compound  space group  system  measured  functional  remark  result
BeSnPSb  Cc, no. 9  -  -  r²SCAN  -  bulk modulus 64 GPa
SnPb₂STe₂  C2/m, no. 12  C2/m order  -  HSE06  -  calculated band gap 0.39 eV
RbFeCl₃  Pm3̄m, no. 221  -1.5% uniaxial strain along [001]  -  PBEsol  doubtful: the average over energy may be far from the value at the Fermi level itself, and can even change the other way  density of states within about 0.4 eV of the Fermi level 0.831 states/eV per atom
Ni₈PdAu₃  P6̄m2, no. 187  -  -  LAK  -  density of states within about 0.4 eV of the Fermi level 0.968 states/eV per atom; spin polarisation near the Fermi level -70.74 %; largest spin moment on one atom 1.035 μB
LaLuCu2O5  Cm  +3.6% uniaxial strain along [010], other dimensions held  -  r²SCAN  -  mean distance to the nearest neighbour 2.016 Å; shortest distance from Lu to its first shell of neighbours 2.220 Å; longest distance from Lu to its first shell of neighbours 2.740 Å
LuZrBi  P4/nmm  -  -  PBEsol  -  elastic constant C33 155.7 GPa; elastic constant C44 28.55 GPa; Poisson's ratio (Hill average) 0.335
Mn₂IrCo₂PdAl₂  Pmmm, no. 47  -  -  r²SCAN  -  density of states within about 0.4 eV of the Fermi level 0.366 states/eV per atom; spin polarisation near the Fermi level 35.15 %; largest spin moment on one atom 3.477 μB
BeCu₂SiTeSe₃  Pm, no. 6  -  -  PBEsol+D3  -  density of states within about 0.4 eV of the Fermi level 0.296 states/eV per atom
Al₅NAs₂Sb₂  Cm, no. 8  at 1 GPa  -  MS-B86bl  -  density of states within about 0.2 eV of the Fermi level 0.071 states/eV per atom
Cd₆SSe₂Te₃  Pmm2, no. 25  -  -  r²SCAN  -  mean electron effective mass 0.10 electron masses
Fe₅Ge₂  Ibam, no. 72  +2% biaxial strain in the (001) plane  -  EV93  -  net magnetic moment 1.50 μB per atom
CuCo₂CrO₄  C2/m, no. 12  +0.8% biaxial strain in the (001) plane  -  PET-OMat-S (machine-learned potential)  -  energy relative to the unstrained cell 1.122 meV/atom; mean in-plane stress, positive in tension 2.260 GPa
SnTe₂  P6₃mc, no. 186  -3% uniaxial strain along [0001]  -  r2SCAN+D3(BJ)  -  mean transverse strain 0.714 %
ZnS  P3m1  -  ZnS (F-43m): formation enthalpy -206.1 kJ/mol  MACE-MPA-0 (machine-learned potential)  -  formation energy -0.82 eV per atom
InGa6P5As2  R3m  -  -  GFN1-xTB (tight binding)  -  volume 23.1 Å³ per atom
Co₂PdSiO₄  Fmm2, no. 42  -  -  PBEsol  -  formation energy -1.07 eV per atom
FeNi₉Zn₂  P4/mmm, no. 123  -2% biaxial strain in the (001) plane  -  r²SCAN  -  net magnetic moment 0.64 μB per atom
CsAgBr2Cl  I4/mmm  -  -  MACE-MPA-0 (machine-learned potential)  -  lowest optical phonon at the zone centre (negative if imaginary) 22.67 cm⁻¹
Y2LuScS6  C2/m  -  -  SevenNet-0 (machine-learned potential)  -  volume 21.7 Å³ per atom
Pt3Nb2S8  P-3m1  -  -  r2SCAN+rVV10  -  volume 24.7 Å³ per atom
ordered Hg₀.₄Cd₀.₆S₀.₈Te₀.₂  R3m, no. 160  +2.25% biaxial strain in the (10-10) plane  -  Stillinger-Weber (force field)  -  energy relative to the unstrained cell 8.564 meV/atom; mean in-plane stress, positive in tension 2.262 GPa
L12 TiAl3  Pm-3m  -2% uniaxial strain along [110]  -  PBEsol  -  density of states within about 0.2 eV of the Fermi level 0.587 states/eV per atom; mean Fermi velocity 5.157 10⁵ m/s; energy relative to the unstrained cell 4.101 meV/atom; uniaxial stress, positive in tension -4.315 GPa
Co₃Al₂  R3̄m, no. 166  +1.6% uniaxial strain along [0001], other dimensions held  -  MACE-MPA-0 (machine-learned potential)  -  energy relative to the unstrained cell 2.654 meV/atom; uniaxial stress, positive in tension 4.046 GPa
NaCdPS4  I-4  -  -  PBEsol  -  calculated smallest direct gap 3.156 eV